Calculated properties

We ran HSE06@PBE on ordered Cd0.5Zn0.5S (space group No. 156) (-1% biaxial strain in the (11-20) plane) and found that its calculated E_g^dir is 2.449 eV. In the lab, unstrained Al2ZnO4 (Fd-3m) shows a volume of 9.44 Å³/atom (diffraction). When gahnite (Al2ZnO4) (-3% biaxial strain in the (001) plane) is calculated with DFT (PBE), the volume is 9.5 Å^3/atom. We ran DFT (PBE) on Sn2ZrBa3O9 (space group No. 65) (remark: doubtful) and found that its directional harmonic mean hole mass ⟨1/m_h*⟩⁻¹ is 1.105 m0. When Ga2PbCeO6 (space group No. 155) (-1.5% uniaxial strain along [0001]) is calculated with DFT (PBE), the strain energy per atom is 1.889 meV per atom and the uniaxial stress (tension positive) is -3.058 GPa.